In experiments on CrI3 (R-3), a = 6.867, c = 19.807 Å (diffraction). In experiments on CrI3 (phase not stated), the density is 5.32 g/cm³ (298 K). rVV10 gives CrI3 in R-3 a crystal density of 5.255 g/cm³, an average nearest-neighbor distance of 2.753 angstrom, a cell parameter a of 6.938 angstrom, a c-axis lattice parameter of 19.68 angstrom and an average of the 2 shortest interatomic distances from the I site of 2.755 angstrom.